How well do first-principles methods describe tetragonal CsHF2?

### Lattice constant a
| source | value | notes |
|---|---|---|
| r²SCAN | 6.106 Å | calculated |
| GGA-PBEsol | 6.103 Å | calculated |
| experiment | 6.14 Å | α, 313 K |

### Formation energy
| source | value | notes |
|---|---|---|
| rev-vdW-DF2 | -2.346 eV/atom | calculated |
| RPBE | -2.387 eV/atom | calculated |
| PET-MAD-S 1.6 (machine-learned potential) | -2.423 eV/atom | calculated |
| r²SCAN | -2.412 eV/atom | calculated |
| PET-MAD-S 1.6+D3(BJ) (machine-learned potential) | -2.455 eV/atom | calculated |
| GGA-PBEsol | -2.332 eV/atom | calculated |
| r²SCAN+rVV10 | -2.456 eV/atom | calculated |
| experiment | -923.9 kJ/mol, or -2.394 eV/atom | formation enthalpy, 298.15 K, evaluated thermochemical table |

### Lattice constant c
| source | value | notes |
|---|---|---|
| r²SCAN | 7.803 Å | calculated |
| GGA-PBEsol | 7.692 Å | calculated |
| experiment | 7.84 Å | α, 313 K |

### Density
| source | value | notes |
|---|---|---|
| GGA-PBEsol | 3.975 g/cm³ | calculated |
| r²SCAN+rVV10 | 4.04 g/cm³ | calculated |
| rev-vdW-DF2 | 3.89 g/cm³ | calculated |
| r²SCAN | 3.91 g/cm³ | calculated |
| experiment | 3.86 g/cm³ | tetragonal, 298 K |